{"formula": "ordered Mg0.4Cd0.6S", "sg": "#44", "xc": "HSE06 hybrid DFT", "theoretical band gap [eV]": 2.72}
{"formula": "Cd4SSe2Te", "sg": "#121", "case": "(100) surface, 15.3 Å thick film", "xc": "HSE06 hybrid DFT", "remark": "doubtful: the cell's symmetry or starting geometry may have kept it from a lower structure", "theoretical band gap [eV]": 1.02}
{"formula": "ordered Si0.5Ge0.5", "sg": "#58", "case": "(100) surface, H-terminated 11.1 Å slab", "xc": "HSE06 hybrid DFT", "theoretical band gap [eV]": 1.84, "expt.": "Si0.5Ge0.5 (alloy, amorphous): optical gap = 1.45 eV (film, hydrogenated a-Si,Ge:H, about 50 at.% Ge, glow discharge, Tauc plot)"}
{"formula": "Y2O2Se", "sg": "#139", "xc": "DFT (PBEsol)", "theoretical band gap [eV]": 2.13}
{"formula": "YPd2Zn4", "sg": "#136", "case": "(100) surface, 11.0 Å thick film", "xc": "HSE06 hybrid DFT", "theoretical band gap [eV]": 0.00}
{"formula": "wurtzite-derived Zn2PN3", "xc": "B3LYP", "theoretical band gap [eV]": 4.64, "expt.": "band gap = 4.2 eV (powder, N K-edge X-ray emission and absorption spectroscopy)"}
{"formula": "PdTeI2", "sg": "#11", "case": "sheet, 1L", "xc": "rev-vdW-DF2", "theoretical band gap [eV]": 0.44}
{"formula": "GeTe2", "sg": "#15", "case": "(001) surface, 20.1 Å thick film", "xc": "AM05", "theoretical band gap [eV]": 0.29, "expt.": "GeTe2 (phase not stated): optical gap = 0.84 eV (film, annealed at 60 °C, partly crystallised, Tauc plot)"}
{"formula": "YFeB", "sg": "#129", "case": "(100) surface, 7.0 Å thick film", "xc": "HSE06 hybrid DFT", "theoretical band gap [eV]": 0.00}
{"formula": "Mg2PbF6", "sg": "#162", "case": "(11-20) surface, 10.6 Å thick film", "xc": "HSE06 hybrid DFT", "theoretical band gap [eV]": 6.66}
{"formula": "SbS2", "sg": "#12", "xc": "rVV10", "theoretical band gap [eV]": 0.96}
{"formula": "RbAgHgSe2", "sg": "C2/m", "case": "(010) surface, 8.8 Å film", "xc": "DFT-LDA", "theoretical band gap [eV]": 1.20}
{"formula": "La3BiIn4O12", "sg": "#6", "xc": "DFT-LDA", "theoretical band gap [eV]": 2.88}
{"formula": "LaTlI", "sg": "#164", "xc": "r2SCAN+rVV10+SOC", "theoretical band gap [eV]": 0.35}
{"formula": "MnFe2Co2", "sg": "#69", "xc": "DFT (PBEsol)", "theoretical band gap [eV]": 0.00}
{"formula": "ZrSnS2Se2", "sg": "#31", "case": "sheet, 1L", "xc": "HSE06+D3(BJ)", "theoretical band gap [eV]": 0.85}
{"formula": "AuHgS", "sg": "#12", "xc": "HSE03", "theoretical band gap [eV]": 1.37}
{"formula": "Sc3RuGa2Al3", "sg": "#189", "case": "(10-10) surface, 22.9 Å thick film", "xc": "HSEsol", "theoretical band gap [eV]": 0.00}
{"formula": "BaPt2Sb2", "sg": "#12", "case": "(110) surface, 14.3 Å thick film", "xc": "HSE03", "theoretical band gap [eV]": 0.00, "expt.": "bulk BaPt2Sb2 (monoclinic variant of CaBe2Ge2 type, C2/m): band gap = 0 eV (a metal, no gap)"}
{"formula": "RbPS3", "sg": "#71", "case": "(110) surface, 16.1 Å thick film", "xc": "HSE06 hybrid DFT", "theoretical band gap [eV]": 3.04}
{"formula": "UO2F2", "sg": "R-3m", "case": "sheet, 2 layers", "xc": "HSE06+D3(BJ)", "theoretical band gap [eV]": 5.04}
{"formula": "alpha-LiN3", "case": "(010) surface, 9.9 Å thick film", "xc": "r2SCAN meta-GGA", "theoretical band gap [eV]": 4.28}
{"formula": "TaWCo4", "sg": "P63mc", "case": "(10-10) surface, 12.1 Å film", "xc": "DFT (PBEsol)", "theoretical band gap [eV]": 0.00}
{"formula": "Sc2AsS", "sg": "#166", "xc": "HSE06 hybrid DFT", "theoretical band gap [eV]": 0.00}
{"formula": "Ag2In2GaSn3", "sg": "C222", "xc": "r2SCAN meta-GGA", "theoretical band gap [eV]": 0.00}
{"formula": "LiZrRhPb", "sg": "F-43m", "case": "(110) surface, 6.9 Å film", "xc": "r2SCAN+SOC", "theoretical band gap [eV]": 0.00}
{"formula": "NdRu2Ge2", "sg": "#139", "xc": "HSE06 hybrid DFT", "remark": "4f levels left out", "theoretical band gap [eV]": 0.00}
{"formula": "In4Bi", "sg": "C2/m", "case": "(001) surface, 11.0 Å film", "xc": "HSE06 hybrid DFT", "theoretical band gap [eV]": 0.00}
{"formula": "Au2In6Sn", "sg": "#164", "xc": "HSE06 hybrid DFT", "theoretical band gap [eV]": 0.00}
{"formula": "Ir3S2Te4", "sg": "C2/m", "xc": "HSEsol", "theoretical band gap [eV]": 0.00}
{"formula": "NbIr", "sg": "#51", "case": "(100) surface, 6.8 Å thick film", "xc": "HSE06 hybrid DFT", "theoretical band gap [eV]": 0.00, "expt.": "bulk NbIr (phase not stated): band gap = 0 eV (a metal, no gap)"}
{"formula": "Sc2HfB6", "sg": "P6/mmm", "case": "(10-10) surface, 14.1 Å film", "xc": "HSE06 hybrid DFT", "theoretical band gap [eV]": 0.00}